SmAsO4 (I41/amd): theory against experiment

Highest zone-center phonon (calculated without LO-TO splitting): calculated: r²SCAN 877 cm⁻¹ | measured: 879 cm⁻¹ (polarised Raman)